Computed values

HSE06 predicts that CaSc2O4 (space group Fd-3m, cubic) has a formation energy per atom of -3.5 eV atom⁻¹. r2SCAN gives TbPt2In (space group Pnma, orthorhombic) a density of 13.61 g/cm³, a decomposition energy ΔEd (compound minus competing phases) of 70 meV/atom and a D(EF) of 0.44 per eV per atom. r2SCANh gives Ag8Zn15Ga8SnS32 (space group I-4, tetragonal) a calculated band gap with SOC of 1.76 eV, a density of 4.41 g/cm³ and a decomposition energy ΔEd (compound minus competing phases) of 30 meV/atom. HSEsol predicts that Mg8HgCd23Se32 (space group P-42m, tetragonal) has a calculated band gap with SOC of 1.73 eV, a density of 5.20 g/cm³ and a decomposition energy ΔEd (compound minus competing phases) of 10 meV/atom. r2SCAN predicts that the (31-2) surface of Ti3Ta2C4 (space group C2/m) has a ΔE_ads of undissociated H2O at the r²SCAN level of -0.77 eV. HSE06 gives In3VO6 (space group R-3, rhombohedral) a calculated Eg^dir of 1.74 eV. r2SCAN predicts that Hf3Mo2Ge3 (space group P63/mcm) has a density of 11.37 g/cm³, a decomposition energy ΔEd (compound minus competing phases) of 60 meV/atom, an E_coh of 5.82 eV atom⁻¹ and a D(EF) of 0.42 per eV per atom. HSE06 predicts that pyrochlore La2Sn2O7 has a formation energy per atom of -2.6 eV atom⁻¹. In experiments on it, the formation enthalpy is -3091 kJ/mol (drop solution calorimetry with the oxides' enthalpies). r2SCAN+rVV10 predicts that the Li2TlBr5(100) surface (space group Cm, monoclinic) has a specific surface energy of 0.1 J/m2. r2SCAN+U gives the MgCrO4(011) surface (space group Cmcm, orthorhombic) a NH3 adsorption energy at a metal or metalloid cation site of -1.15 eV. HSE06 gives CsYCdSe3 (space group Cmcm, orthorhombic) a calculated Eg^dir of 3.10 eV and a calculated band gap with SOC of 2.98 eV. As measured, CsYCdSe3 (Cmcm) has an optical gap of 2.54 eV (for light along the 11.1 Å axis, at an unstated temperature, by optical absorption, on a single crystal). HSE06 gives IrSbSe4 (space group C2/m) a calculated Eg^dir of 1.44 eV. r2SCAN gives a dilute solid solution of antimony in beta-ZrSi (space group Cmcm, orthorhombic) an E_sol(Sb) of 0.50 eV, a Sb solution enthalpy at saturation of 1.41 eV, a Sb impurity relaxation volume Ω_rel of 10.3 Å³ and a ΔH_sol(saturation) − ΔH_sol(elemental reference) of 0.91 eV. r2SCAN0 gives Sr7MgSn8F48 (space group Fm-3m, cubic) a density of 3.25 g/cm³ and a decomposition energy ΔEd (compound minus competing phases) of 25 meV/atom. r2SCAN predicts that the MnAl2Si(212) surface (space group P42nm, tetragonal) (no spin) (remark: may be polar) has a specific surface energy of 1.8 J/m2. r2SCAN predicts that tetragonal BaNi2As2 (space group I4/mmm, tetragonal) has a cell volume per atom of 20 A^3/atom.